DFT results

## Ni1 O5 Si2 in Pbam, No. 55
r2SCAN+U results
calculated density: 3.67 g cm⁻³
signed distance to the hull of all other phases (positive above): 70 meV/atom

## B1 Cu1 S2 in R3m, No. 160
HSE06 results
theoretical band gap: 0.00 eV
experimental value: B1 Cu1 S2 (I-42d): band gap = 3.61 eV (powder, UV-Vis diffuse reflectance)